{"formula": "CsPbCl3", "sg": "P4/mbm", "xc": "r2SCAN+rVV10", "average volume per atom [Å3/atom]": 34.7, "observed": "CsPbCl3 (Pm-3m): volume = 35.22 Å³/atom (diffraction)"}
{"formula": "TlPd3O4", "sg": "No. 225", "xc": "DFT (r2SCAN)", "average volume per atom [Å3/atom]": 13.9}
{"formula": "borazane", "sg": "No. 31", "xc": "r2SCAN+rVV10", "average volume per atom [Å3/atom]": 7.6, "observed": "volume = 8.22 Å³/atom (200 K, diffraction)"}
{"formula": "yttrium oxybromide", "sg": "No. 129", "xc": "r2SCAN+rVV10", "lowest optical phonon frequency ω_opt(Γ) [cm^-1]": 79, "maximum zone-center phonon frequency with LO-TO splitting [cm^-1]": 600, "smallest principal static dielectric constant": 6.04}
{"formula": "aluminium vanadate", "sg": "No. 13", "xc": "r2SCAN+rVV10", "average volume per atom [Å3/atom]": 9.0}
{"formula": "YZn3P3", "sg": "No. 160", "xc": "hybrid DFT (HSE06)", "computed bandgap energy [eV]": 0.78}
{"formula": "AgVTeO5", "sg": "No. 14", "xc": "DFT (r2SCAN)", "ion-clamped dielectric constant": 4.85, "lowest optic-mode frequency ω_opt,min [cm^-1]": 40, "maximum zone-center phonon frequency with LO-TO splitting [cm^-1]": 939, "highest principal index of refraction": 2.27, "largest principal value of Z*(V) [e]": 4.61}
{"formula": "Cs2PbAs2", "sg": "No. 72", "xc": "r2SCAN+rVV10", "calculated density [g/cm3]": 5.07, "formation energy with respect to competing phases [meV/atom]": 95, "cohesive energy Ec [eV per atom]": 2.61}
{"formula": "alpha-lead orthovanadate", "xc": "r2SCAN, of the electrons alone, at long wavelengths", "refractive index": 2.236, "refractive index anisotropy (Δn)": 0.167}
{"formula": "sodium trifluoroberyllate", "sg": "No. 2", "xc": "hybrid DFT (HSE06)", "computed smallest valence-to-conduction band separation at the same k-point [eV]": 9.62}
{"formula": "Na4BN2(N3)", "sg": "No. 10", "xc": "hybrid DFT (HSE06)", "computed smallest valence-to-conduction band separation at the same k-point [eV]": 3.18}
{"formula": "AgScSe2", "sg": "No. 164", "xc": "r2SCAN+rVV10", "E_form [eV per atom]": -1.28}